Cs4TlVP4 (I222) / SevenNet-0 (machine-learned potential) / frequency of the lowest Γ-point optical mode (negative values denote imaginary frequencies) 26.55 cm⁻¹
Y3GaN4 (P3m1), at 8 GPa / GGA-PBE / frequency of the lowest Γ-point optical mode (negative values denote imaginary frequencies) 108.1 cm⁻¹
Hf2ZrTiO8 (P-42m) / GGA-PBEsol / frequency of the lowest Γ-point optical mode (negative values denote imaginary frequencies) 101.9 cm⁻¹ / relative permittivity εr (electronic contribution, averaged over directions) 5.649 / isotropically averaged refractive index n(λ → ∞) 2.377 / linear birefringence (e-ray index minus o-ray index) 0.000
CaPd5 (P6/mmm), -0.8% biaxial strain in the (0001) plane / GGA-PBEsol / frequency of the lowest Γ-point optical mode (negative values denote imaginary frequencies) 47.97 cm⁻¹
Mn3CoSi4 (R3) / PET-OMat-S (machine-learned potential) / frequency of the lowest Γ-point optical mode (negative values denote imaginary frequencies) 187.4 cm⁻¹
ScGaN2 (R3m), on the lattice of InGaN2 / GGA-PBE / frequency of the lowest Γ-point optical mode (negative values denote imaginary frequencies) 129.7 cm⁻¹
2H-WTe2 / r²SCAN+rVV10 / frequency of the lowest Γ-point optical mode (negative values denote imaginary frequencies) 21.41 cm⁻¹
GaAl2As3 (Imm2) / r²SCAN / frequency of the lowest Γ-point optical mode (negative values denote imaginary frequencies) 90.46 cm⁻¹
KSrCO3F (P-6m2) / GGA-PBEsol / frequency of the lowest Γ-point optical mode (negative values denote imaginary frequencies) 60.15 cm⁻¹ / relative permittivity εr (electronic contribution, averaged over directions) 2.373 / isotropically averaged refractive index n(λ → ∞) 1.540 / linear birefringence (e-ray index minus o-ray index) -0.122 [observed: size of the birefringence 0.1049 (at 1064 nm, refractive indices measured at five wavelengths)]
Ca2AgInO4 (P4/mmm) / GGA-PBE / frequency of the lowest Γ-point optical mode (negative values denote imaginary frequencies) -165.8 cm⁻¹ / relative permittivity εr (electronic contribution, averaged over directions) 4.482 / isotropically averaged refractive index n(λ → ∞) 2.117
hexagonal Rb3Sb (P63/mmc), -1.5% uniaxial strain along [1-100] / GGA-PBEsol / frequency of the lowest Γ-point optical mode (negative values denote imaginary frequencies) 29.45 cm⁻¹
TiSi (Cmmm) / LDA / frequency of the lowest Γ-point optical mode (negative values denote imaginary frequencies) 137.4 cm⁻¹
GeSi2 (P-3m1), -1.2% uniaxial strain along [1-100] / GGA-PBEsol / frequency of the lowest Γ-point optical mode (negative values denote imaginary frequencies) 71.88 cm⁻¹
ZrGeO4 (P2/c) / rigid-ion Morse (force field) / frequency of the lowest Γ-point optical mode (negative values denote imaginary frequencies) 96.38 cm⁻¹
GeC (P3m1) / GGA-PBEsol / frequency of the lowest Γ-point optical mode (negative values denote imaginary frequencies) 56.96 cm⁻¹ / relative permittivity εr (electronic contribution, averaged over directions) 8.079 / isotropically averaged refractive index n(λ → ∞) 2.842 / linear birefringence (e-ray index minus o-ray index) 0.038
Ti3Sn (Pm-3m), -1.5% uniaxial strain along [001] / SevenNet-l3i5 (machine-learned potential) / frequency of the lowest Γ-point optical mode (negative values denote imaginary frequencies) 98.77 cm⁻¹